Tl2NbO3F in I4mm, -1.5% uniaxial strain parallel to [100] by r2SCAN meta-GGA → volume 16.9 Å³/atom
SbFeO3 in R3c by DFT (PBEsol) (remark: not the ground state) → volume 12.5 Å³/atom
AuO in P21/c by DFT (PBEsol) → volume 14.5 Å³/atom
Cs2Li4UO6 in P-3m1 by GAM → volume 15.7 Å³/atom
Sc3Cd2In in P4/mmm by DFT-LDA → volume 20.5 Å³/atom
C5H9NO3S in P1, pressure: 1.5 GPa by rVV10 → volume 8.5 Å³/atom [experiment: C5H9NO3S (P1) at ambient pressure: volume = 9.70 Å³/atom (298 K, diffraction)]
CuGa2PS2 in I-4m2 by MACE-MPA-0 (machine-learned potential) → volume 19.9 Å³/atom
CoCu3Al6 in P3m1, -1% uniaxial strain parallel to [1-100] by DFT (PBEsol) → volume 14.1 Å³/atom
Y3SiN in Pm-3m by N12 → volume 19.6 Å³/atom
ordered Zr0.75Ti0.25As in P3m1 by DFT (PBEsol) → volume 19.1 Å³/atom
Ti3MoC3N in R3m, under biaxial strain of -2.25% in the (10-10) plane by GFN1-xTB (tight binding) → volume 9.6 Å³/atom
PtNi7 in Cmmm, under biaxial strain of +2.4% in the (001) plane by MEAM (force field) → volume 11.7 Å³/atom